HfNbS4 (hafnium niobium sulfide) in P-3m1, #164, Ta-for-Hf substitution, 1 out of 4 by GGA-PBEsol (remark: doubtful: it includes the strain energy of another functional's geometry) => substitution energy 1.3 eV
ordered CdSe0.8Te0.2 in I-4m2, #119, Bi-for-Se substitution (site 2 of 2), 25% Bi doping by PBE0 => theoretical gap between filled and empty levels 0.000 eV
Hf4C3N(11-20) slab in R-3m, #166, 6.6 Å slab by r2SCAN meta-GGA => work function 3.2 eV
lonsdaleite (C) in P63/mmc by r2SCAN meta-GGA => lattice constant a 2.505 Å, lattice constant c 4.172 Å, density 3.518 g/cm³, mean distance to the nearest neighbour 1.538 Å, mean distance from C to its 4 nearest neighbours 1.544 Å; vs lab value: a = 2.518, c = 4.183 Å (polycrystal, XRD Rietveld refinement); C (fcc): density = 3.515 g/cm³